SevenNet-l3i5 (machine-learned potential) predicts that tetragonal Zr2CuSb3 (#115) (under biaxial strain of +2% in the (001) plane) has a mean atomic volume of 22.6 Å³/atom. Experiment gives unstrained Zr2CuSb3 (P-4m2) a volume of 22.51 Å³/atom (diffraction).
PBEsol predicts that YGa2 (Cmcm) has a mean atomic volume of 20.6 Å³/atom. In the lab, YGa2 (P6/mmm) shows a volume of 21.10 Å³/atom (diffraction).
PBEsol predicts that rhombohedral AgPt (#166) (under biaxial strain of -0.5% in the (0001) plane) has a mean atomic volume of 15.5 Å³/atom.
PBEsol gives tetragonal FeTiN (#129) a mean atomic volume of 10.0 Å³/atom.
SCAN+rVV10 gives monoclinic GaAgSeSO8 (#8) a mean atomic volume of 12.4 Å³/atom.
PBEsol predicts that cubic Ag3AsO4 (silver(I) arsenate) (#218) (at 6 gigapascals) has a mean atomic volume of 13.4 Å³/atom. As measured, Ag3AsO4 (P-43n) at ambient pressure has a volume of 14.31 Å³/atom (diffraction).
PBEsol gives Sc2TeS (R3m) (-1% biaxial strain in the (10-10) plane) a mean atomic volume of 20.1 Å³/atom.
HSEsol gives B2 InPd a mean atomic volume of 16.9 Å³/atom.
r2SCAN gives monoclinic Ga2InAg3Se6 (#12) a mean atomic volume of 21.1 Å³/atom.
LDA predicts that tetragonal CrTi2 (#139) (under biaxial strain of +1.5% in the (001) plane) has a mean atomic volume of 14.2 Å³/atom.
HSE06 gives Mg2C3 (Pnnm) (at 3 GPa) a mean atomic volume of 12.1 Å³/atom.
MACE-MPA-0 (machine-learned potential) gives monoclinic Au7Mn5 (#12) a mean atomic volume of 16.9 Å³/atom.
PBEsol predicts that cubic PtPdNb6 (#200) has a mean atomic volume of 16.9 Å³/atom.
PBEsol gives Cs4RbKBi2 (P-62m) a mean atomic volume of 52.1 Å³/atom.
HSE06 predicts that tetragonal SnTaTi2 (#131) (under biaxial strain of +2% in the (001) plane) has a mean atomic volume of 18.4 Å³/atom.
N12 predicts that rhombohedral CaZrO3 (calcium zirconate) (#167) has a mean atomic volume of 12.8 Å³/atom. Measurements on CaZrO3 (Pm-3m) find a volume of 12.99 Å³/atom (diffraction).
r2SCAN gives tetragonal ordered Rb0.5K0.5CuC2 (#115) (at 6 gigapascals) a mean atomic volume of 18.6 Å³/atom.
rVV10 gives carbon dioxide phase III (at 6 gigapascals) a mean atomic volume of 10.8 Å³/atom. Experiment gives CO2 (Pa-3) at ambient pressure a volume of 14.82 Å³/atom (150 K, diffraction).
PET-OMat-S (machine-learned potential) gives trigonal Ni2PtFeMn2 (#156) a mean atomic volume of 12.7 Å³/atom.
LDA predicts that cubic Co7Rh (#225) has a mean atomic volume of 10.4 Å³/atom.
PET-MAD-S 1.6 (machine-learned potential) predicts that tetragonal La5SbBi4 (#87) (uniaxial strain ε = -1% along [001]) has a mean atomic volume of 36.2 Å³/atom.
HSE06 gives cubic SnCo4U (#216) a mean atomic volume of 13.4 Å³/atom.
MACE-MPA-0 (machine-learned potential) predicts that monoclinic Cu2Ag2Co3 (#8) has a mean atomic volume of 13.5 Å³/atom.
PET-OMat-S (machine-learned potential) predicts that tetragonal Ga2Al4IrCe (#123) has a mean atomic volume of 18.7 Å³/atom.